First-principles data

GGA-PBEsol predicts that Zn2ZrTi3O10 (Cm, no. 8) has an average volume per atom of 12 Å3/atom.

GGA-PBEsol predicts that Pd4SeS3 (P-1) has an average volume per atom of 17 Å3/atom.

GGA-PBEsol gives Mg6Y6PdPtAg2Al2 (P-6, no. 174) an average volume per atom of 22 Å3/atom.

rev-vdW-DF2 predicts that HfTiTa2Se8 (P-1, no. 2) has an average volume per atom of 22 Å3/atom.

r²SCAN predicts that BeAg2SnTeS3 (P1, no. 1) has an average volume per atom of 23 Å3/atom.

GGA-PBEsol predicts that Ti6Si3N2 (C2/m, no. 12) has an average volume per atom of 13 Å3/atom.

GGA-PBEsol predicts that Pd7Sn4Pb4 (Pm, no. 6) has an average volume per atom of 21 Å3/atom.

rVV10 predicts that Ta2CSe2 (C2/m, no. 12) has an average volume per atom of 18 Å3/atom.

r²SCAN predicts that Nb2CN (Cmc21, no. 36) has an average volume per atom of 11 Å3/atom.

rigid-ion Morse (force field) predicts that Ti3SiO8 (P3m1, no. 156) has an average volume per atom of 22 Å3/atom.

optB88-vdW gives CoNi2InSb (P-6m2) an average volume per atom of 16 Å3/atom.

r²SCAN predicts that SrCo2P4 (I4/mmm, no. 139) has an average volume per atom of 16 Å3/atom.

mBEEF gives strontium disilicide (P-3m1, no. 164) an average volume per atom of 23 Å3/atom. In experiments on SrSi2 (P4332), the volume is 23.04 Å³/atom (diffraction).

GGA-PBEsol gives BaSr2Si3O9 (R3m, no. 160) an average volume per atom of 11 Å3/atom.

GGA-PBEsol gives Ir4Rh3 (I4/mmm, no. 139) an average volume per atom of 14 Å3/atom.

CHGNet 0.3.0 (machine-learned potential) predicts that Ba2ZrSnO6 (Fm-3m, no. 225) has an average volume per atom of 15 Å3/atom.

SevenNet-l3i5 (machine-learned potential) gives Mg2Zn6SeS3Te4 (Fmm2, no. 42) an average volume per atom of 26 Å3/atom.

HSE06 predicts that BaAgInP2 (C2/m, no. 12) has an average volume per atom of 27 Å3/atom.

MACE-MPA-0 (machine-learned potential) predicts that K2Ag2GeSe4 (Fddd, no. 70) has an average volume per atom of 29 Å3/atom.

MACE-MPA-0 (machine-learned potential) predicts that zinc metasilicate (Pnma, no. 62) has an average volume per atom of 9 Å3/atom. As measured, ZnSiO3 (C2/c) has a volume of 11.05 Å³/atom (diffraction).

GGA-PBEsol predicts that Ta5WAu2 (P-4m2, no. 115) has an average volume per atom of 17 Å3/atom.

r²SCAN gives Fr9Bi2Sb (Immm, no. 71) an average volume per atom of 54 Å3/atom.

r²SCAN gives Ni2CuAl3 (P4/mmm) an average volume per atom of 12 Å3/atom.

PET-OMat-S (machine-learned potential) predicts that Ga6N2As3Sb (Pmm2) has an average volume per atom of 20 Å3/atom.